First-principles data

compound; symmetry; system; method; remark; IP [eV]; experiment
ordered InSe0.5S0.5; R3m, no. 160; isolated sheet, layer count 4; HSE06@PBE; doubtful; 6.31; -
(100)-oriented ordered Mg0.5Zn0.5Te surface; Pmn2_1, no. 31; 8.9 Å thick film; LDA+U; -; 5.86; -
cadmium chloride CdCl2; R-3m, no. 166; isolated sheet, number of layers: 1; LDA; -; 8.17; -
Sc3Y2N5; I4/mmm; (110) surface, 9.4 Å film; PBE; -; 3.23; -
(100)-oriented Ag1 I1 O4 surface; I-42m, no. 121; 5.2 Å thick film; RPBE; -; 6.73; -
(010)-oriented ordered Cd0.75Zn0.25O surface; C2/m, no. 12; 4.9 Å thick film; r²SCAN+D4; -; 4.86; -
Sn2Ge2C; Cm; (010) surface, 3.9 Å film; PBEsol+D3(BJ); -; 4.50; -
(001)-oriented rutile HfO2 surface; -; 4.8 Å thick film; r2SCAN; -; 4.88; -
(100)-oriented ordered Sc0.6Al0.4N surface; C2/m, no. 12; 13.2 Å thick film; r2SCAN; -; 4.11; -
SnSi4C3Ge2; P3m1; (11-20) surface, 3.5 Å film; PBEsol; -; 4.93; -
Bi1 Sb1 Se1 Te2; -; isolated sheet; r²SCAN+rVV10; -; 5.32; -
S1 Te1 W1; P-3m1, no. 164; isolated sheet, layer count 5; r2SCAN; doubtful; 5.15; -
ordered Bi2S1.5Te1.5; C2/m, no. 12; isolated sheet, number of layers: 1; HSE06; -; 5.86; -
Bi1 Sb1 Se3; R3m, no. 160; isolated sheet, number of layers: 1; HSE06; doubtful; 6.08; -
InGaO3; R-3; (0001) surface, 9.4 Å film; PBE+D3(BJ); -; 6.53; -
MoO3-II; P2_1/m, no. 11; isolated sheet, number of layers: 1; vdW-DF-cx; -; 8.37; MoO3 (Pnma): ionisation energy 9.5 eV
ZrTiO4; P21212; (010) surface, 12.8 Å film; PBE+U; -; 6.63; -
ordered In0.5Ga0.5S0.5Se0.5; R3m, no. 160; isolated sheet, layer count 2; LDA; doubtful; 6.32; -
(100)-oriented Li3 P1 S4 surface; I-42m, no. 121; 11.1 Å thick film; PBE0@PBE; -; 6.82; -
lithium aluminum oxide LiAlO2; P4_12_12, no. 92; (001) surface, 7.8 Å thick film; HSE06@PBE; -; 7.63; -
Al2NP; P3m1; (11-20) surface, 5.2 Å film; LDA; -; 5.41; -
indium aluminum antimonide InAl2Sb3; P3m1, no. 156; (11-20) surface, 9.0 Å thick film; SCAN; -; 4.96; -
(11-20)-oriented Pb1 S1 Sn1 Te1 surface; R3m, no. 160; 6.6 Å thick film; PBE; -; 4.44; -
WS2; P63/mmc; sheet, 4 layers; PBE+D3(BJ); -; 5.08; WS2 (R3m): ionisation energy 5.74 eV (film, 1 layer)
vanadium fluoride VF4; -; isolated sheet; PW91; -; 7.36; -
Al5 Ga1 S2 Se4; -; isolated sheet; LDA; doubtful; 6.12; -
zinc-blende GaP; F-43m; (110) surface, 9.6 Å film; PBEsol; -; 5.31; ionisation energy 6.01 eV ((110) face)
rubidium fluoride RbF; -; slab model of the (001) surface, with a thickness of about 11 Å; HSE06; -; 7.17; -
GaAl4P3As2; Imm2; (100) surface, 5.9 Å film; PBE; -; 5.46; -
(111)-oriented fluorite-type PbF2 surface; -; 10.4 Å thick film; PBE; -; 6.66; -
Sb3 Sc1 Se2 Te4; -; neutral point defect Te_Se (3-fold site) in a sheet, 20-atom supercell; revPBE; doubtful; 4.69; -
InAl2P2As; P3m1; (11-20) surface, 4.0 Å film; LDA; -; 5.77; -